| Crystal | Symmetry | Case | lab value | Functional | Remark | Result |
|---|---|---|---|---|---|---|
| BiCaCdNa | F-43m | - | - | r²SCAN | - | formation energy -0.54 eV/atom |
| LiMoOsGa | F-43m | - | - | mBEEF | - | volume 13.4 Å³/atom |
| BaLu2O3 | P-3m1 | - | - | AM05 | - | density of states within about 0.2 eV of the Fermi level 0.374 states/eV per atom; shear modulus (Hill average) 72.39 GPa; Young's modulus (Hill average) 175.1 GPa; elastic constant C11 192.8 GPa; elastic constant C12 47.07 GPa; elastic constant C13 60.69 GPa |
| iridium monoboride | P63/mmc | - | - | HSE06 | - | volume 10.3 Å³/atom |
| Cl5InK2 | C2 | on the lattice of K2InBr5 | - | r²SCAN | without LO-TO splitting | highest zone-center phonon 283 cm-1 |
| FLaO2Pb | P21/m | - | - | HSE06 | - | bulk modulus 42 GPa |
| Al2Si4Ta3 | C2 | - | - | r²SCAN | - | volume 15.0 Å³/atom |
| iron digermanide | I4/mcm | at 9 GPa | FeGe2 (tetragonal Al2Cu type, I4/mcm) at ambient pressure: ordered moment 1.2 μB (for Fe) | AM05 | - | density of states within about 0.2 eV of the Fermi level 0.492 states/eV per atom; spin polarisation near the Fermi level -30.14 %; largest spin moment on one atom 1.143 μB |
| VWSi2C4 | P3m1 | - | - | AM05 | - | density of states within about 0.2 eV of the Fermi level 0.329 states/eV per atom |
| MgTiN2 | R-3m | +3% biaxial strain in the (0001) plane, other dimensions held | - | HSE06 | - | calculated smallest direct gap 2.489 eV; energy relative to the unstrained cell 30.45 meV/atom; mean in-plane stress, positive in tension 16.53 GPa |
| CaPtN | P42/mmc | +3% biaxial strain in the (110) plane | - | r²SCAN | without LO-TO splitting | highest zone-center phonon 872 cm-1 |
| LuB | P21/m | - | - | PBEsol | - | density of states within about 0.4 eV of the Fermi level 0.583 states/eV per atom; highest zone-centre vibration of the computed cell 958.6 cm⁻¹ |